DFT results

ZnSnO3 (space group C2/m) by SevenNet-l3i5 (machine-learned potential) → E_form -1.51 eV per atom
Ag2ZnSnH8 (space group P3m1) by DFT-r2SCAN → crystal density 3.800 g/cm3, average nearest-neighbor distance 1.690 Å, unit cell dimension a 4.753 Å, unit-cell parameter c 9.109 Å, mean Sn-site bond distance (CN = 4) 1.737 Å
La3ReO8 (space group Cmcm), uniaxial [100] strain of -0.5% by DFT-PBEsol → unit cell dimension a 8.584 Å, length of lattice vector b 12.37 Å, unit-cell parameter c 6.213 Å, crystal density 7.358 g/cm3, average nearest-neighbor distance 2.076 Å, shortest bond length from Re to its first coordination sphere 1.838 Å
ZrO2 (space group P42/nmc), -1.2% biaxial strain in the (001) plane by CHGNet 0.3.0 (machine-learned potential) (remark: without LO-TO splitting) → highest Γ-point phonon frequency 586 cm⁻¹ [experiment: unstrained ZrO2 (tetragonal, P42/nmc): highest zone-centre phonon = 648 cm⁻¹ (powder, Raman spectroscopy)]
WGeSi (space group Cm) by WC → density of states N(E) averaged over approximately EF ± 0.4 eV 0.197 states/eV per atom
cubic perovskite lanthanum aluminate by DFT-PBEsol → lowest zone-centre optic mode frequency (negative when imaginary) 147.8 cm⁻¹
cubic perovskite cesium cadmium fluoride by DFT-r2SCAN → atomic volume 18.1 Å3/atom
Ge2Ga2Te5 (space group R3m) by AM05 → calculated bandgap energy 0.00 eV
TaNbC (space group P3m1), P3m1 ordering, 50% unlike pairs by DFT-PBEsol → density of states N(E) averaged over approximately EF ± 0.4 eV 0.368 states/eV per atom, energy measured from that of the P3m1 ordering with an unlike-pair fraction of 33% -1.857 meV/atom
WNbS2Se2 (space group P3m1), +2.4% equibiaxial strain in (0001) by DFT-r2SCAN → calculated bandgap energy 0.00 eV
51R-SiC (space group R3m), +1.5% biaxial strain in the (0001) plane by Tersoff (force field) → strain energy 8.343 meV/atom, direction-averaged in-plane stress σip (positive for tension) 8.576 GPa
2H delafossite copper indium oxide, uniaxial [0001] strain of +3% by AM05 → atomic volume 13.7 Å3/atom [experiment: unstrained CuInO2 (R-3m): volume = 13.60 Å³/atom (diffraction)]
CuAlO2 (copper aluminum oxide) (space group P4/mmm) by PBE+D3(BJ) → ⟨vF⟩ 1.795 10⁵ m/s
Mo6PbS8 (space group R-3) by DFT-PBE (remark: doubtful: the average over energy may be far from the value at the Fermi level itself, and can even change the other way) → density of states N(E) averaged over approximately EF ± 0.4 eV 0.497 states/eV per atom
Mg2CdZnO4 (space group Pm), +2.25% shear strain between [001] and [010] by PET-MAD-S 1.6 (machine-learned potential) → strain energy 0.683 meV/atom, stress in shear 0.748 GPa
InP (indium phosphide), shear strain of +3.6% between the [110] and [001] directions by PET-MAD-S 1.6 (machine-learned potential) (remark: without LO-TO splitting) → highest Γ-point phonon frequency 296 cm⁻¹ [experiment: unstrained InP (zinc blende (B3), F-43m): highest zone-centre phonon = 306.9 cm⁻¹ (confocal micro-Raman)]
ZrWC2 (space group Pmm2), uniaxial [001] strain of -2% by DFT (LDA) → density of states N(E) averaged over approximately EF ± 0.2 eV 0.710 states/eV per atom, ⟨vF⟩ 3.156 10⁵ m/s, strain energy 5.410 meV/atom, uniaxial stress σ (positive in tension) -8.074 GPa
SrPbHf2O6 (space group Pmm2) by MACE-MPA-0 (machine-learned potential) → lowest zone-centre optic mode frequency (negative when imaginary) 38.16 cm⁻¹
Si2GeSn (space group P3m1), +2.4% biaxial strain in the (11-20) plane by DFT-PBEsol → density of states N(E) averaged over approximately EF ± 0.2 eV 0.223 states/eV per atom, strain energy 9.727 meV/atom, direction-averaged in-plane stress σip (positive for tension) 2.850 GPa
In3Li5O4 (space group Cm) by DFT-r2SCAN (remark: doubtful) → density of states N(E) averaged over approximately EF ± 0.4 eV 0.094 states/eV per atom
TiGa8 (space group I4/mmm) by PET-OMAD-S (machine-learned potential) → single-crystal elastic constant C11 39.63 GPa, single-crystal elastic constant C12 124.6 GPa, single-crystal elastic constant C13 56.46 GPa, single-crystal elastic constant C33 105.3 GPa, single-crystal elastic constant C44 -49.96 GPa
ordered In0.5Ga0.5P0.5As0.5 (space group P-4m2) by PBE+SOC → calculated bandgap energy 0.38 eV
rhombohedral Bi2Se3 (space group R-3m), +0.8% biaxial strain in the (0001) plane by mBJ → calculated smallest valence-to-conduction band gap at the same k-point 0.584 eV [experiment: unstrained Bi2Se3 (tetradymite, R-3m): band gap = 0.27 eV (298 K)]
In2Al5AsSb4P2 (space group Cm), uniaxial [100] strain of +0.5% by DFT-PBEsol → hole eff. mass (directional harmonic avg.) 0.267 m₀, strain energy 0.121 meV/atom, uniaxial stress σ (positive in tension) 0.291 GPa
Ga2AlAs3 (space group Imm2), uniaxial [010] strain of +3% by WC → calculated bandgap energy 0.58 eV
cubic perovskite potassium nickel trifluoride by HSEsol (remark: doubtful) → calculated bandgap energy 0.00 eV [experiment: band gap = 6.2 eV (cubic perovskite, approximate value)]
Ag2SnBr4Cl2 (space group I4/mmm) by AM05 → lowest zone-centre optic mode frequency (negative when imaginary) -96.44 cm⁻¹
Mg3Zn5O8 (space group Pm), +0.75% shear strain between [001] and [010] by PBE0@PBE → calculated smallest valence-to-conduction band gap at the same k-point 4.013 eV
Li2ScTa (space group Pmm2) by vdW-DF2 → ⟨vF⟩ 2.841 10⁵ m/s
MnFe2 (space group P-3m1), -1.5% biaxial strain in the (0001) plane by WC → net magnetization 1.66 μ_B/atom
PbSi3C2Ge2 (space group Cmm2), uniaxial [001] strain of -2% by PET-MAD-S 1.6 (machine-learned potential) → atomic volume 16.9 Å3/atom
Cs2AgYI6 (space group Fm-3m) by DFT-PBEsol → crystal density 4.849 g/cm3, average nearest-neighbor distance 3.208 Å, unit cell dimension a 11.88 Å, mean I-site bond distance (CN = 2) 2.970 Å